## CsCl-type RhZn
DFT (LDA) results
density of states within about 0.4 eV of the Fermi level: 0.896 states/eV per atom

## D022 NbAl3
PBE+rVV10L results
energy of formation: -0.4 eV/atom

## rhombohedral Sr3Ga3SiGe2H3 (R3, rhombohedral)
DFT-PBEsol results
density: 4.871 g/cm³
lattice constant a: 7.244 Å
lattice constant c: 14.59 Å
mean distance from Ge to its 3 nearest neighbours: 2.493 Å
mean distance from Si to its 3 nearest neighbours: 2.446 Å

## hexagonal CrPb2 (P6222, hexagonal)
HSEsol results
largest spin moment on one atom: 4.258 μB

## trigonal V2C (P-3m1, trigonal)
DFT-PBEsol results
calculated band gap: 0.0 eV
measured: VC0.5 (alloy, orthorhombic, Pbcn): band gap 0 eV (a metal, no gap)

## zinc blende ZnO, -2.4% uniaxial strain along [110]
DFT-r2SCAN results
mean electron mass: 0.18 m_e
measured: unstrained ZnO (wurtzite, P63mc): electron mass 0.28 m_e (isotropic)

## rock-salt CsCl (Fm-3m)
PET-OMAD-S (machine-learned potential) results
longitudinal speed of sound in a polycrystal: 2.611 km/s
transverse speed of sound in a polycrystal: 1.385 km/s
elastic Debye temperature: 133.8 K
measured: CsCl (CsCl structure, Pm-3m): Debye temperature 168 K (0 K, from elastic constants, low-temperature limit); CsCl (CsCl type, Pm-3m): longitudinal speed of sound 2.809 km/s (298 K, Hill average from single-crystal constants, ultrasonic pulse), transverse speed of sound 1.594 km/s (286 K, Hill average from single-crystal constants, ultrasonic pulse)

## trigonal BaPb2P2 (P-3m1, trigonal)
PET-OMat-S+D3(BJ) (machine-learned potential) results
energy of formation: -0.3 eV/atom

## tetragonal TiTaAl2 (P4/mmm, tetragonal)
DFT (LDA) results
density of states within about 0.2 eV of the Fermi level: 0.649 states/eV per atom
mean Fermi velocity: 4.203 10⁵ m/s

## hcp Re (P63/mmc, hexagonal), +1.5% biaxial strain in the (10-10) plane
DFT-r2SCAN results
remark: doubtful
mean Fermi velocity: 5.203 10⁵ m/s

## tetragonal ordered In0.5Al0.5P (P-4m2, tetragonal), -3.6% uniaxial strain along [100], other dimensions held
PET-OMat-S (machine-learned potential) results
energy relative to the unstrained cell: 12.82 meV/atom
uniaxial stress, positive in tension: -4.983 GPa

## Mg3ZnO4 (Cm)
PET-OMAD-S (machine-learned potential) results
bulk modulus: 123 GPa

## hexagonal IrCu (P-6m2, hexagonal)
DFT-PBE results
bulk modulus: 234 GPa

## tetragonal Hf3VN4 (P4/mmm, tetragonal)
DFT (LDA) results
remark: doubtful
energy of formation: -1.9 eV/atom

## zinc blende ZnS (F-43m, cubic), +0.8% biaxial strain in the (001) plane
DFT-r2SCAN results
mean electron mass: 0.20 m_e
measured: unstrained ZnS (cubic, F-43m): electron mass 0.34 m_e

## In2PSb (P-4m2)
PBE+D3 results
energy of formation: -0.2 eV/atom

## trigonal Na2F (P-3m1, trigonal)
DFT-r2SCAN results
remark: doubtful
resistivity from phonons at 300 K (along c): 206.0 μΩ cm
electron-phonon coupling constant λ: 0.095

## Mo2CSi (Pmm2)
DFT-PBEsol results
volume: 13 Å³/atom

## InP
DFT-HSE06 results
calculated smallest direct gap: 1.286 eV
measured: band gap 1.35 eV (300 K)

## trigonal InAl2N3 (P3m1, trigonal), +3% biaxial strain in the (0001) plane, other dimensions held
PBE+rVV10L results
calculated band gap: 1.1 eV

## sphalerite-type CdSe, -1% biaxial strain in the (001) plane
RPBE results
hole mass (harmonic mean over directions): 0.166 m_e
energy relative to the unstrained cell: 1.011 meV/atom
mean in-plane stress, positive in tension: -0.422 GPa
measured: unstrained CdSe (P63mc): hole mass 0.6 m_e

## zinc blende BP (F-43m, cubic)
PBEsol on HSE06 bands+SOC results
electron mobility at 300 K (mean over directions): 1388 cm²/(V s)
electron mobility at 300 K (along the stress): 1388 cm²/(V s)
electron mobility at 300 K (across the stress, on average): 1388 cm²/(V s)
hole mobility at 300 K (mean over directions): 1014 cm²/(V s)
hole mobility at 300 K (along the stress): 1014 cm²/(V s)
hole mobility at 300 K (across the stress, on average): 1014 cm²/(V s)
measured: electron mobility 120 cm²/(V s) (zincblende), hole mobility 500 cm²/(V s) (1e+18 carriers per cm³, 295 K)

## trigonal Pt2Ga3 (P-3m1, trigonal)
PET-MAD-S 1.6 (machine-learned potential) results
volume: 16 Å³/atom
measured: volume 15.95 Å³/atom (diffraction)

## rhombohedral AlBAs2 (R3m, rhombohedral), at 15 GPa
DFT-PBEsol results
remark: without LO-TO splitting
top optical phonon: 696 cm-1